First-principles data

CaY2O4 [Fd-3m]
functional: HSE06 hybrid DFT
magnetic moment: 0.0 μ_B/atom

Mg3Nb2O8 [I41/a]
functional: r2SCAN meta-GGA
heat of formation: -2.9 eV per atom

HgTl2O [R3m]
functional: G0W0 with spin-orbit coupling
calculated bandgap: 1.1 eV

MgInGaTe4 [I-4]
functional: r2SCAN meta-GGA
atomic volume: 35 Å³ per atom

PrSbTe [P4/nmm]
functional: r2SCAN+rVV10, with independent particles
k_film(365 nm): 2.07
Re(ñ) of the film at 365 nm: 3.00

pyrochlore La₂Hf₂O₇
functional: r2SCAN0
atomic volume: 14 Å³ per atom

ScHf₃Si₄ [Pm]
functional: the Boltzmann equation for a metal (on r2SCAN's electron-phonon coupling, with PBEsol's spin-orbit correction)
electron mean free path λ (300 K): 7.2 nm
phonon-limited electrical resistivity at room temperature: 35.37 uOhm cm
line resistivity at 8 nm linewidth and 300 K (square cross-section, r2SCAN with any spin-orbit coupling correction): 58.9 uOhm cm
Drude relaxation time at room temperature (r2SCAN, with any spin-orbit correction): 15.3 fs
resistivity along the most resistive direction divided by that along the least resistive (r²SCAN, any spin-orbit correction included): 1.50
lowest principal value of ρe-ph at room temperature from r2SCAN with any correction for spin-orbit interaction: 30.67 uOhm cm

Cd₂ZnSe₃ [Cc], temperature: 300, grain: 20
functional: Boltzmann equation in r2SCAN
average lattice thermal conductivity at room temperature from the Boltzmann transport equation with r2SCAN: 4.56 W/(m K)
minimum principal component of κph(300 K) from the BTE at the r²SCAN level: 4.33 W/(m K)
max-to-min anisotropy ratio of the phonon thermal conductivity at room temperature from r²SCAN BTE calculations: 1.14
mean ratio of phonon line width to phonon frequency at room temperature (DFT-BTE, r2SCAN): 2.24 %
relative coherence contribution to the lattice thermal conductivity at room temperature (BTE, r2SCAN): 3.08 %
mean phonon thermal conductivity κph at room temperature and 20 nm grain size calculated with the r2SCAN functional: 1.2 W/(m K)
experiment: Cd2ZnSe3 (alloy, P63mc): thermal conductivity 2.449 W/(m K) (295 K, photopyroelectric diffusivity and effusivity)

ScNiGe [Pnma]
functional: r2SCAN meta-GGA
intrinsic London penetration depth from r²SCAN, with any correction for spin-orbit coupling: 65 nm
ξ_clean: 2703 nm
λ⟨ω²⟩ (r2SCAN, with any SOC correction): 143 meV²
logarithmic average phonon frequency ω_log in r2SCAN, including any spin-orbit correction: 17.1 meV

TaSbO₄ [P1̄]
functional: DD-RSH-CAM with spin-orbit coupling
calculated bandgap: 4.3 eV
experiment: TaSbO4 (phase not stated): band gap 3.7 eV (powder)

LiNiVO4 [Imma], (121) surface
functional: r2SCAN+U
E_surf: 1.0 J m⁻²

ZnIn2GeN4 [I-42m]
functional: HSE06 hybrid DFT
calculated direct band gap: 1.54 eV
calculated band-gap energy (incl. SOC): 1.53 eV

Ca₂PI [R3̄m]
functional: DD-r2SCANH with spin-orbit coupling
Eg^dir − Eg (DD-r2SCANH): 0.35 eV

Cd3Ta6O11 [P-3m1]
functional: r2SCAN+rVV10
magnetic moment: 0.0 μ_B/atom

Ag₃ZnIn [P1̄]
functional: r2SCAN meta-GGA
unscreened plasma frequency ωp from the r²SCAN functional: 6.78 eV
electrical resistivity of a square nanowire 8 nm wide at room temperature (r2SCAN): 22.2 uOhm cm
ρph(77 K) from Ziman's formula with r2SCAN: 1.99 uOhm cm
Drude relaxation time at room temperature (r2SCAN): 11.7 fs
temperature coefficient of the phonon-limited resistivity at room temperature: 0.342 % per K
resistivity anisotropy ρ_max/ρ_min (r2SCAN): 1.66

AlV₃O₉ [C2/c]
functional: HSE06 hybrid DFT
lattice thermal conductivity along the most conductive direction at room temperature from the Boltzmann transport equation with HSE06: 1.99 W/(m K)

ScMg2Sn [I4/mmm]
functional: r2SCAN+rVV10
calculated density: 3.91 g/cm3
energy relative to competing phases: 151 meV atom⁻¹
atomization energy per atom: 3.10 eV per atom
DOS(EF): 0.68 per eV per atom

(21̄1̄1)-oriented Rh₇Ir₂ surface [P3̄1m]
functional: r2SCAN+rVV10
workfunction: 5.3 eV

SiTe2 [C2/c], temperature: 600, bands: hse06, carriers: electrons, doping: 19
functional: perturbation theory (r2SCAN)
ε_inf specified in the AMSET settings: 9.2

RbSn₂Sb₂ [R3̄m]
functional: r2SCAN+rVV10
magnetic moment: 0.0 μ_B/atom

Li₂CdI₄ [Pnma]
functional: r2SCAN+rVV10
bulk modulus K: 18 GPa

KInTe₂ [I4/mcm]
functional: Boltzmann equation in the hybrid HSE06
coherence fraction κC/κL at room temperature (HSE06, BTE): 5.80 %
anisotropy factor κ_lat(max)/κ_lat(min) at room temperature from the BTE with the HSE06 hybrid functional: 4.05
HSE06-BTE phonon thermal conductivity at room temperature, minimised over all directions: 0.56 W/(m K)
average phonon broadening relative to mode frequency at room temperature from the BTE with the HSE06 hybrid functional: 3.50 %
average lattice thermal conductivity at room temperature (HSE06): 1.14 W/(m K)

Ag₂In₂Te₃S [C2], temperature: 300
functional: DFT (PBEsol)
phonon contribution to the thermal conductivity along c at room temperature (Peierls–Boltzmann equation, GGA-PBEsol): 1.41 W/(m K)

Cu2WO5 [C2/m]
functional: r2SCAN+U
remark: the magnetic order is undecided
maximum on-site magnetic moment: 0.71 μ_B
magnetisation μ0M: 0.11 T
ferromagnetic stabilization energy relative to the lowest competing magnetic order: -6 meV per magnetic atom

Ag₂HgSnTe₄ [I4̄]
functional: HSE06 hybrid DFT
calculated direct band gap: 0.50 eV

Pm3Er [P63/mmc]
functional: DFT (PBEsol)
remark: 4f moments left out
magnetic moment: 0.0 μ_B/atom

chalcopyrite CdGeP₂ [I4̄2d]
functional: evGW0
calculated bandgap: 1.7 eV
experiment: band gap 1.8 eV

LaPdBi [F4̄3m]
functional: r2SCAN meta-GGA
κL along the highest-κ direction at room temperature (r2SCAN, BTE): 2.66 W/(m K)

Ba2SiO4 [I4/mmm]
functional: r2SCAN0
remark: without LO-TO splitting
top zone-centre optical mode: 725 cm-1
experiment: Ba2SiO4 (Pnma): highest zone-centre phonon 910 cm⁻¹ (powder, Raman)

YNi₃Si₂ [P6/mmm]
functional: r2SCAN, from the optical spectrum
intraband plasma energy ħω_p: 4.92 eV

SrV₄O₉ [P4/n]
functional: r2SCAN+U
calculated density: 3.89 g/cm3
energy relative to competing phases: 17 meV atom⁻¹

Sc₂InO [Cmcm]
functional: r2SCAN meta-GGA
atomic volume: 17 Å³ per atom